DFT results

Crystal & Space group & Case & Theory & Result & experiment \\
\hline
SrCaNCl & R-3m, #166 & - & PBEsol & calculated smallest direct gap 1.984 eV & - \\
In2PbBr6 & R3 & - & r²SCAN & calculated smallest direct gap 2.623 eV & - \\
Ga$_{3}$In$_{2}$P$_{4}$Sb & Imm2, #44 & on the lattice of Ga3In2As4Sb & HSE06 & calculated smallest direct gap 0.356 eV & - \\
RbNaMg$_{2}$As$_{2}$ & P4mm, #99 & - & B1WC & calculated smallest direct gap 1.636 eV & - \\
SiGe & P3m1, #156 & - & B3LYP & calculated smallest direct gap 1.725 eV & - \\
Na3WO3F3 & R3 & - & DD-PBE0 & calculated smallest direct gap 8.734 eV & - \\
monoclinic HfO$_{2}$ & P2$_{1}$/c, #14 & at 6 GPa & DD-RSH-CAM & calculated smallest direct gap 6.953 eV & HfO2 (monoclinic, P21/c) at ambient pressure: smallest direct gap = 5.61 eV (powder, 300 K, diffuse reflectance) \\
triclinic AlInGa2S4Se2 & P1 & under uniaxial strain of +2.4% in the [010] direction & GLLB-SC & calculated smallest direct gap 1.895 eV & - \\
MgGeN2 & R3m & +2% biaxial strain in the (10-10) plane & N12-SX & calculated smallest direct gap 1.493 eV & MgGeN2 (Pna21): band gap = 4.28 eV (film, optical transmittance) \\
CsRbCaCl4 & I4mm & - & r²SCANh+SOC & calculated smallest direct gap 6.429 eV & - \\
Mg$_{2}$Pb$_{2}$SnS$_{5}$ & R3m, #160 & - & MS0 & calculated smallest direct gap 1.124 eV & - \\
Sc2GaAlN4 & P4/mmm & - & HSE06 & calculated smallest direct gap 1.943 eV & - \\
TlGaSSe & P6$_{3}$mc, #186 & +3.6% biaxial strain in the (0001) plane, other dimensions held & LDA & calculated smallest direct gap 0.255 eV & - \\
CdTl$_{4}$P$_{4}$S & R3m, #160 & - & PBE0 & calculated smallest direct gap 0.487 eV & - \\
CaSr$_{5}$As$_{4}$ & P-3m1, #164 & - & LAK & calculated smallest direct gap 1.597 eV & - \\
Tl$_{3}$NbO$_{4}$ & Imm2, #44 & at 2 GPa & RS-DDH & calculated smallest direct gap 3.912 eV & - \\
Hf$_{2}$TiS$_{6}$ & P-3m1, #164 & - & revTPSS & calculated smallest direct gap 0.648 eV & - \\
monoclinic K2PbHfTe4 & P2/m & P = 2 GPa & HSE06 & calculated smallest direct gap 0.873 eV & - \\
FeTeSe & Pmn2$_{1}$, #31 & - & evGW@r²SCAN & calculated smallest direct gap 1.024 eV & - \\
Li$_{2}$TaNbO$_{6}$ & Amm2, #38 & +1% biaxial strain in the (001) plane, other dimensions held & PBEsol & calculated smallest direct gap 3.489 eV & - \\
CsRbHCl & R3m, #160 & -0.8% biaxial strain in the (0001) plane & WC & calculated smallest direct gap 3.454 eV & - \\
SrBaO$_{4}$ & C2/m, #12 & - & HSE06 & calculated smallest direct gap 4.101 eV & - \\
SnS & Cmc2$_{1}$, #36 & -3% biaxial strain in the (001) plane & HSE06 & calculated smallest direct gap 1.669 eV & unstrained SnS (orthorhombic puckered-layer (Pmcn), Pnma): smallest direct gap = 1.28 eV (300 K, polarized reflection/transmission) \\
CsMgAuSe$_{2}$ & Cmme, #67 & on the lattice of CsMgAuTe2 & DD-PBE0 & calculated smallest direct gap 3.584 eV & - \\
RbKCdS$_{2}$ & I-4m2, #119 & - & GW (G0W0@HSE06) & calculated smallest direct gap 2.613 eV & - \\
InGa$_{4}$PAs$_{4}$ & R3m, #160 & at 2 GPa & evGW0@r²SCAN & calculated smallest direct gap 1.311 eV & - \\
NaLiAu$_{2}$F$_{8}$ & C2/m, #12 & +3.6% biaxial strain in the (001) plane, other dimensions held & PBE0 & calculated smallest direct gap 5.389 eV; energy relative to the unstrained cell 7.937 meV/atom; mean in-plane stress, positive in tension 2.135 GPa & - \\
Sr2MgSe3 & Immm & - & revM06 & calculated smallest direct gap 4.585 eV; median energy of the optical transitions 8.215 eV & - \\
Mg$_{2}$CdZn$_{2}$S$_{5}$ & I-4m2, #119 & -1.5% biaxial strain in the (001) plane & DD-RSH-CAM & calculated smallest direct gap 4.124 eV & - \\
NaO$_{2}$Cl & C2/c, #15 & +1% uniaxial strain along [001] & HSE06 & calculated smallest direct gap 4.294 eV & - \\
BaAl2S4 & Ama2 & - & LDA & calculated smallest direct gap 3.251 eV & BaAl2S4 (cubic, Pa-3): band gap = 4.1 eV \\
SrMgTe$_{2}$ & R-3m, #166 & on the lattice of CaMgTe2 & HSE06 & calculated smallest direct gap 3.143 eV & - \\